DFT results

## GaCrO3 in R3c
r2SCAN+rVV10 results
largest site-resolved magnetic moment: 2.44 μ_B
saturation magnetization: 0.73 T
E(lowest non-FM order) − E(FM): 5 meV per magnetic atom

## MnTlAs in P4/nmm
r2SCAN meta-GGA results
largest site-resolved magnetic moment: 3.89 μ_B
saturation magnetization: 0.00 T
abs(P(EF)): 0.0 %
E(lowest non-FM order) − E(FM): -362.1 meV per magnetic atom

## KTlMnO4 in P-3m1
r2SCAN meta-GGA results
largest site-resolved magnetic moment: 0.81 μ_B
saturation magnetization: 0.10 T
abs(P(EF)): 100 %
E(lowest non-FM order) − E(FM): 4 meV per magnetic atom

## NaZr2TiF11 in C2/m
r2SCAN meta-GGA results
largest site-resolved magnetic moment: 1.31 μ_B
saturation magnetization: 0.00 T
E(lowest non-FM order) − E(FM): -34 meV per magnetic atom

## Cs4NiO5 in P-1
r2SCAN+U results
remark: the magnetic order is undecided
largest site-resolved magnetic moment: 0.81 μ_B
saturation magnetization: 0.00 T
E(lowest non-FM order) − E(FM): -1 meV per magnetic atom

## BaCuO2 in Cmcm
r2SCAN meta-GGA results
largest site-resolved magnetic moment: 0.47 μ_B
saturation magnetization: 0.00 T
E(lowest non-FM order) − E(FM): -72 meV per magnetic atom

## LiGdSiSe4 in Pnma
r2SCAN meta-GGA results
remark: the magnetic order is undecided
largest site-resolved magnetic moment: 6.99 μ_B
saturation magnetization: 0.00 T
E(lowest non-FM order) − E(FM): 0.0 meV per magnetic atom

## CoWCl5 in C2/m
r2SCAN+U+rVV10 results
largest site-resolved magnetic moment: 2.64 μ_B
saturation magnetization: 0.00 T
E(lowest non-FM order) − E(FM): -20 meV per magnetic atom

## TcCl4 in P2/c
r2SCAN+rVV10 results
largest site-resolved magnetic moment: 1.86 μ_B
saturation magnetization: 0.00 T
E(lowest non-FM order) − E(FM): -14.2 meV per magnetic atom

## CaCoF4 in C2/c
r2SCAN+U results
largest site-resolved magnetic moment: 2.60 μ_B
saturation magnetization: 0.00 T
E(lowest non-FM order) − E(FM): -2 meV per magnetic atom

## LiFeSe2 in I-42d
r2SCAN meta-GGA results
largest site-resolved magnetic moment: 3.50 μ_B
saturation magnetization: 0.00 T
E(lowest non-FM order) − E(FM): -443 meV per magnetic atom

## Ba3Fe8Ge3As5 in Amm2
r2SCAN meta-GGA results
largest site-resolved magnetic moment: 2.88 μ_B
saturation magnetization: 0.00 T
abs(P(EF)): 0.0 %
E(lowest non-FM order) − E(FM): -152 meV per magnetic atom

## wolframite-type MnMoO4 in P2/c
r2SCAN+U results
largest site-resolved magnetic moment: 4.11 μ_B
saturation magnetization: 0.00 T
E(lowest non-FM order) − E(FM): -4 meV per magnetic atom

## MnNb2TeS3 in Pc
r2SCAN+rVV10 results
largest site-resolved magnetic moment: 4.10 μ_B
saturation magnetization: 0.00 T
E(lowest non-FM order) − E(FM): -23 meV per magnetic atom

## Ba2LaCu2AuO7 in Pmmm
r2SCAN meta-GGA results
largest site-resolved magnetic moment: 0.47 μ_B
saturation magnetization: 0.00 T
abs(P(EF)): 0.0 %
E(lowest non-FM order) − E(FM): -42 meV per magnetic atom

## Cr2VO6 in P42/mnm
r2SCAN+U results
largest site-resolved magnetic moment: 2.09 μ_B
saturation magnetization: 0.67 T
abs(P(EF)): 100 %
E(lowest non-FM order) − E(FM): 25 meV per magnetic atom

## spinel CdCr2Se4 in Fd-3m
r2SCAN meta-GGA results
largest site-resolved magnetic moment: 2.96 μ_B

## Cr2S3 in R-3c
r2SCAN meta-GGA results
largest site-resolved magnetic moment: 2.79 μ_B
saturation magnetization: 0.82 T
E(lowest non-FM order) − E(FM): 24.4 meV per magnetic atom
observed: Cr2S3 (β, R-3): ordered moment = 1.36 μB (for Cr, 4.2 K, Cr II site)

## RbCrS2 in R-3m
r2SCAN+rVV10 results
remark: the magnetic order is undecided
largest site-resolved magnetic moment: 2.84 μ_B
saturation magnetization: 0.41 T
E(lowest non-FM order) − E(FM): 0.0 meV per magnetic atom

## Na3CrF6 in P21/c
DFT (PBE) results
largest site-resolved magnetic moment: 2.37 μ_B
saturation magnetization: 0.27 T
E(lowest non-FM order) − E(FM): 0.0 meV per magnetic atom

## CsFeO2 in Ima2
r2SCAN+U results
largest site-resolved magnetic moment: 3.67 μ_B
saturation magnetization: 0.00 T
E(lowest non-FM order) − E(FM): -348 meV per magnetic atom
observed: CsFeO2 (Pbca): ordered moment = 3.9 μB (for Fe, neutron powder diffraction)

## VPH4Cl3 in P6_3mc
r2SCAN meta-GGA results
largest site-resolved magnetic moment: 2.39 μ_B
saturation magnetization: 0.00 T
E(lowest non-FM order) − E(FM): -136 meV per magnetic atom

## CuCrF6 in P222_1
r2SCAN+U results
largest site-resolved magnetic moment: 2.24 μ_B
saturation magnetization: 0.00 T
E(lowest non-FM order) − E(FM): -115 meV per magnetic atom

## ScCo2 in P63/mmc
r2SCAN meta-GGA results
largest site-resolved magnetic moment: 1.69 μ_B
saturation magnetization: 0.69 T
abs(P(EF)): 47 %
E(lowest non-FM order) − E(FM): 66 meV per magnetic atom

## Ni3Mo2O8(TeO3) in C2/m
r2SCAN+U results
largest site-resolved magnetic moment: 1.70 μ_B
saturation magnetization: 0.00 T
E(lowest non-FM order) − E(FM): -2 meV per magnetic atom

## Ca2MnSb2 in Ibam
r2SCAN meta-GGA results
largest site-resolved magnetic moment: 4.02 μ_B
saturation magnetization: 0.00 T
E(lowest non-FM order) − E(FM): -219.6 meV per magnetic atom

## MnPd5P in P4/mmm
r2SCAN meta-GGA results
largest site-resolved magnetic moment: 4.26 μ_B
saturation magnetization: 0.52 T
abs(P(EF)): 36 %
E(lowest non-FM order) − E(FM): 17 meV per magnetic atom
observed: saturation moment per atom = 0.5714 μB (anti-CeCoIn5-type tetragonal, powder, 2 K, isothermal magnetization)

## Cu2ScF7 in I4/mmm
r2SCAN meta-GGA results
largest site-resolved magnetic moment: 0.73 μ_B
saturation magnetization: 0.00 T
E(lowest non-FM order) − E(FM): -22 meV per magnetic atom

## KVCl3 in P6_3/mmc
r2SCAN+rVV10 results
largest site-resolved magnetic moment: 2.35 μ_B
saturation magnetization: 0.00 T
E(lowest non-FM order) − E(FM): -178 meV per magnetic atom

## Li3FeIn2O6 in C2/m
r2SCAN+U results
largest site-resolved magnetic moment: 4.03 μ_B
saturation magnetization: 0.00 T
E(lowest non-FM order) − E(FM): -3 meV per magnetic atom

## Sr4FeBe(CN)4 in C2/m
r2SCAN meta-GGA results
largest site-resolved magnetic moment: 1.51 μ_B
saturation magnetization: 0.00 T
abs(P(EF)): 0.0 %
E(lowest non-FM order) − E(FM): -10 meV per magnetic atom

## double perovskite Sr2CoTeO6
r2SCAN meta-GGA results
largest site-resolved magnetic moment: 2.53 μ_B
saturation magnetization: 0.00 T
observed: ordered moment = 2.15 μB (for Co, 2.9 K, neutron powder diffraction)